DFT (r2SCAN) predicts that TiAl (titanium aluminide) [P-6m2] (under an applied pressure of 12 GPa) has an atomic volume of 15.1 Å³ per atom.
EAM (force field) predicts that NiWMo2 [Cmm2] (+0.8% uniaxial strain along [100]) (remark: doubtful: it relaxed to a cell whose proportions differ from the given one's by over 8%) has an atomic volume of 15.0 Å³ per atom.
DFT-PBE predicts that the cobalt nickel oxide CoNiO2 [P2/m] ((100) biaxial strain, ε = +0.8%) has an atomic volume of 9.4 Å³ per atom.
DFT-PBE gives FeS2Se2Ti2 [C2/m] (under an applied pressure of 10 GPa) an atomic volume of 15.2 Å³ per atom.
SevenNet-l3i5+D3(BJ) (machine-learned potential) gives Al2As4BGa [Cm] (+1.6% strain applied along the [100] axis) an atomic volume of 20.5 Å³ per atom.
DFT-PBE gives CdZn2O3 [P3m1] (-2% biaxial strain in the (0001) plane) an atomic volume of 13.4 Å³ per atom.
SevenNet-l3i5 (machine-learned potential) gives alpha-sodium disulfide an atomic volume of 23.0 Å³ per atom. Experimentally, NaS (R-3m) has a volume of 26.23 Å³/atom (diffraction).
PET-MAD-S 1.6 (machine-learned potential) gives Rb4GaVF12 [P-3m1] (-1.5% uniaxial strain along [0001]) an atomic volume of 16.3 Å³ per atom.
SevenNet-0 (machine-learned potential) predicts that K2TaBiO6 [P4/mmm] (at 4 GPa) has an atomic volume of 13.8 Å³ per atom.
DFT-PBEsol predicts that Pd2Pt2GeSi [P-6m2] has an atomic volume of 14.4 Å³ per atom.
MACE-MPA-0 (machine-learned potential) gives the tin lead silicide Sn2PbSi [Pmm2] ((001) biaxial strain, ε = -0.75%) an atomic volume of 32.5 Å³ per atom.
PET-OMat-S (machine-learned potential) predicts that the niobium titanium chromium nitride NbTiCr2N2 [P4mm] has an atomic volume of 10.9 Å³ per atom.
r²SCAN+rVV10 predicts that AsScSe2Te [R3m] has an atomic volume of 25.0 Å³ per atom.
DFT-PBEsol gives the Fe-Pt-Ni compound FePtNi6 [P4/mmm] an atomic volume of 11.1 Å³ per atom.
PET-MAD-S 1.6+D3(BJ) (machine-learned potential) predicts that AlAs2Ga3PSb [Pm] ((001) biaxial strain, ε = +0.75%) has an atomic volume of 23.4 Å³ per atom.
MACE-MPA-0 (machine-learned potential) gives Cu2ZnSnSe4 [I-42m] (+4.5% biaxial strain in the (001) plane) an atomic volume of 24.6 Å³ per atom. Measurements on unstrained Cu2ZnSnSe4 (I-42m) find a volume of 22.93 Å³/atom (diffraction).